MoCaBa2O6 in #12 was studied in HSE06, where its volume equals 14.7 Å³/atom. In the lab, MoCaBa2O6 (Fm-3m) shows a volume of 14.71 Å³/atom (diffraction). Nb6C5N in #162 ((0001) in-plane biaxial strain of -1%) was studied in r2SCAN, where its volume equals 11.0 Å³/atom. Cu3Nb2S8 in P-3m1 (on the lattice of Pd3Nb2S8) was studied in LDA, where its computed band gap equals 0.00 eV. Ta2HfSe4 in #12 (lattice parameters set to TiTa2Se4 values) was studied in BLYP, where its density of states within about 0.2 eV of the Fermi level equals 0.517 states/eV per atom. Sn4Ge5Si5 in #160 ((0001) in-plane biaxial strain of +2%) was studied in r2SCAN, where its lattice constant a equals 4.225 Å, its lattice constant c equals 70.45 Å, its density equals 4.475 g/cm³, its mean distance to the nearest neighbour equals 2.515 Å, its shortest distance from Ge to its first shell of neighbours equals 2.405 Å and its longest distance from Ge to its first shell of neighbours equals 2.653 Å. SnTiSSe3 in #8 was studied in r2SCAN+D3(BJ), where its lattice constant a equals 13.74 Å, its lattice constant b equals 3.626 Å, its lattice constant c equals 6.486 Å, its density equals 5.049 g/cm³, its mean distance to the nearest neighbour equals 2.552 Å and its β of the conventional cell equals 117.6 °. B2Al5P7 in #160 was studied in PET-OMAD-S (machine-learned potential), where its bulk modulus equals 95 GPa. Within HSE06, Cs2AgCoCl6 in P-3m1 (on the lattice of Rb2AgCoCl6) is found to have a computed smallest direct gap of 2.439 eV. Cd7MgS5Se3 in #156 was studied in HSE06, where its computed smallest direct gap equals 1.796 eV. NbVIr10 in C2/m was studied in PBEsol (remark: without LO-TO splitting), where its highest zone-center phonon equals 244 cm-1. Within r2SCAN+D4, BaSeBr in #71 is found to have a computed band gap of 2.02 eV. Within HSE06, In2BiAs in P-4m2 is found to have a formation energy of -0.17 eV/atom. Within PBEsol, Zr2Ca2N5 in #123 is found to have a density of states within about 0.2 eV of the Fermi level of 0.508 states/eV per atom. ZrBaN2 in #122 was studied in PBEsol, where its static dielectric constant equals 17.2. Co3W in #123 was studied in LDA, where its computed band gap equals 0.00 eV. Within PBEsol, AlTlPAs in #8 (remark: doubtful: the gap is so narrow that the bands may be inverted) is found to have an electron effective mass of 0.04 m_e. Within r2SCAN, Mg2Y3Sn in P-3m1 is found to have a density of states within about 0.2 eV of the Fermi level of 0.598 states/eV per atom, a shear modulus (Hill average) of 30.59 GPa, a Young's modulus (Hill average) of 77.00 GPa, an elastic constant C11 of 111.6 GPa, an elastic constant C12 of 32.65 GPa and an elastic constant C13 of 17.58 GPa. ZnCdTe2 in #33 (-2.4% strain applied along the [001] axis) was studied in PBEsol, where its hole mass (harmonic mean over directions) equals 0.182 m_e, its energy relative to the unstrained cell equals 4.051 meV/atom and its uniaxial stress, positive in tension equals -1.701 GPa. Within PBEsol, NiCr8 in #139 is found to have a density of states within about 0.2 eV of the Fermi level of 1.229 states/eV per atom, a shear modulus (Hill average) of 78.50 GPa, a Young's modulus (Hill average) of 214.7 GPa, an elastic constant C11 of 417.2 GPa, an elastic constant C12 of 199.1 GPa and an elastic constant C13 of 186.1 GPa. lithium tetraselenophosphate (Li3PSe4) in #121 was studied in PBEsol, where its volume equals 22.5 Å³/atom. Within PBEsol, AgAlSe2O8 in C2/m (at 4 GPa) is found to have a computed smallest direct gap of 1.282 eV. C4S6 in #14 ((010) in-plane biaxial strain of -3%) was studied in r2SCAN+D3(BJ) (remark: doubtful), where its electron effective mass equals 1.62 m_e. TaHfSi4C6 in #8 was studied in r2SCAN, where its density equals 6.394 g/cm³, its mean distance to the nearest neighbour equals 1.925 Å, its lattice constant a equals 5.542 Å, its lattice constant b equals 9.782 Å, its lattice constant c equals 5.536 Å and its β of the conventional cell equals 109.8 °. Within PBEsol, PtV3B4 in #47 ((001) in-plane biaxial strain of -3%) is found to have a volume of 9.1 Å³/atom. Ga2InB2Sb5 in #160 was studied in r2SCAN, where its lattice constant a equals 4.141 Å, its lattice constant c equals 51.84 Å, its density equals 5.725 g/cm³ and its mean distance to the nearest neighbour equals 2.460 Å. Within PBEsol, AgCu2Sn4 in C2/m is found to have a computed band gap of 0.00 eV. AlB2N3 in #8 was studied in LDA, where its electron effective mass equals 0.96 m_e. ZnCd6S3Te4 in #160 was studied in PBEsol, where its volume equals 29.1 Å³/atom. Li2TaNbO6 in Imm2 was studied in r2SCAN+rVV10, where its computed band gap equals 3.13 eV. NiCoO3 in #148 was studied in PBEsol, where its density of states within about 0.2 eV of the Fermi level equals 0.450 states/eV per atom, its spin polarisation near the Fermi level equals 75.53 % and its largest spin moment on one atom equals 0.746 μB. Within SevenNet-l3i5 (machine-learned potential), RuCo4Si5 in #83 (remark: doubtful: it relaxed to a cell whose proportions differ from the given one's by over 8%) is found to have a volume of 11.4 Å³/atom. VRuLaSi2 in #119 was studied in TPSS, where its density of states within about 0.2 eV of the Fermi level equals 0.759 states/eV per atom, its spin polarisation near the Fermi level equals 67.62 % and its largest spin moment on one atom equals 0.777 μB.